Calculated properties

Task: estimate the r²SCAN+D3(BJ) result for ordered In0.5Ga0.5S (space group P3m1).
Answer: calculated bandgap 1.48 eV

Task: estimate the B1WC result for ordered CuTlSe1.5S0.5 (space group C2) (under an applied pressure of 4 GPa) (remark: doubtful: the k-mesh, or the interpolation on it, may be too coarse).
Answer: calculated bandgap 0.36 eV

Task: estimate the HSE06 hybrid DFT result for BaPbBO3Br (space group P3) (-2.4% (0001) biaxial strain).
Answer: calculated bandgap 5.16 eV

Task: estimate the r²SCAN+SOC result for Mo3NbN4 (space group I4/mmm).
Answer: calculated bandgap 0.00 eV

Q: What does HSE06 hybrid DFT give for TaIrNiAl (space group R3m)?
A: The calculated bandgap is 0.00 eV.

Q: What does HSE06 hybrid DFT give for ScAlN2 (space group P4/mmm) (-1.2% biaxial strain in the (001) plane)?
A: The calculated bandgap is 1.77 eV.

Task: estimate the DFT-LDA result for rock-salt NaBr (space group Fm-3m) (uniaxial strain ε = +2% along [110]).
Answer: calculated bandgap 3.96 eV
In experiments on unstrained NaBr (NaCl structure, Fm-3m), the band gap is 7.5 eV.

Task: estimate the rev-vdW-DF2 result for ZnSc2InN (space group P4/mmm).
Answer: calculated bandgap 0.00 eV

Q: What does GGA-PBEsol give for HgTe (space group F-43m) (uniaxial strain ε = -1.5% along [110])?
A: The calculated bandgap is 0.00 eV.
In experiments on unstrained HgTe (F-43m), the band gap is 0 eV (a semimetal, at an unstated temperature).

Q: What does HSE06 hybrid DFT give for PtCoO2 (space group R-3m)?
A: The calculated bandgap is 0.00 eV.
When it is measured, the band gap is 0 eV (delafossite 3R, metallic, no gap).

Q: What does r2SCAN meta-GGA give for Mg2ScNbO6 (space group Fm-3m)?
A: The calculated bandgap is 1.80 eV.

Q: What does EV93 give for Cs2Ag2HfSe4 (space group C222)?
A: The calculated bandgap is 2.34 eV.